According to MS0, NaScW2O8 in P-3m1 has a cell volume per atom of 16 Å³/atom.

According to HSE06, AsGe2Mg2P3 in C2 has a Θ_D (elastic) of 375.3 K.

At the SevenNet-l3i5 (machine-learned potential) level, Ga2MnNiZn4 in P4/mmm (remark: not the ground state) shows an elastic modulus C11 of 127.7 GPa, an elastic modulus C12 of 60.87 GPa, an elastic modulus C13 of 81.27 GPa, an elastic modulus C33 of 187.5 GPa and an elastic modulus C44 of 33.31 GPa.

According to r²SCAN+rVV10, NiTe2 in R-3m has an electronic density of states near the Fermi level (within about 0.2 eV) of 0.574 states/eV per atom and a mean magnitude of the group velocity on the Fermi surface of 4.672 10⁵ m/s.

At the r2SCAN level, Hg2PbSe2Te in Immm (on the lattice of PbCd2Se2Te) shows an electronic density of states near the Fermi level (within about 0.2 eV) of 0.302 states/eV per atom.

At the PBEsol level, PdAgZnAl in P4/nmm shows an electronic density of states near the Fermi level (within about 0.4 eV) of 0.267 states/eV per atom.

At the PBEsol level, BaCu2Ga5 in Immm shows an incompressibility of 69 GPa.

According to rev-vdW-DF2, HfPt2S10Ta2 in C2/m (at 4.5 GPa) has a cell volume per atom of 18 Å³/atom.

According to r2SCAN, IrPb in Cmcm has a cell volume per atom of 21 Å³/atom. When IrPb (P63/mmc) is measured, the volume is 19.21 Å³/atom (diffraction).

According to r²SCAN+rVV10, Ag2As4Ca3Sn2 in P-3m1 (+1% biaxial strain in the (0001) plane, other dimensions held) has a mean nearest-neighbour distance of 2.811 Å, a shortest center-to-vertex distance in the Ag coordination polyhedron of 2.525 Å and a longest center-to-vertex distance in the Ag coordination polyhedron of 2.525 Å.

At the r²SCAN+D3(BJ) level, SSeSn in P63mc (+2% biaxial strain in the (0001) plane) shows a length of lattice vector a of 3.817 Å, a unit-cell parameter c of 12.04 Å, a crystallographic density D_x of 5.024 g cm⁻³, a mean nearest-neighbour distance of 2.649 Å, a shortest center-to-vertex distance in the S coordination polyhedron of 2.623 Å and a longest center-to-vertex distance in the S coordination polyhedron of 2.623 Å.

According to r2SCAN, BaGeIrO6 in P312 has an enthalpy of formation of -1.7 eV atom⁻¹.

According to r2SCAN, CaCsIO6Sr in R3 has a calculated band gap of 3.2 eV.

According to PBEsol, AgIr6Ni in P4/mmm (on the lattice of PtAgIr6) has an electronic density of states near the Fermi level (within about 0.2 eV) of 1.548 states/eV per atom, a spin polarization near the Fermi level of -14.53 %, a Hill-averaged shear modulus G_H of 117.4 GPa, an E_Hill of 306.8 GPa, an elastic modulus C11 of 386.6 GPa and an elastic modulus C12 of 205.9 GPa.

At the PBEsol level, CoNiSi2 in Pmn21 (+3.6% shear strain between [010] and [001]) shows an electronic density of states near the Fermi level (within about 0.4 eV) of 0.421 states/eV per atom, a strain energy of 7.006 meV atom⁻¹ and a shear component of the stress tensor of 5.373 GPa.

At the SevenNet-0 (machine-learned potential) level, In2Ga3As2Bi3 in Imm2 (+1.5% biaxial strain in the (001) plane) shows a cell volume per atom of 32 Å³/atom.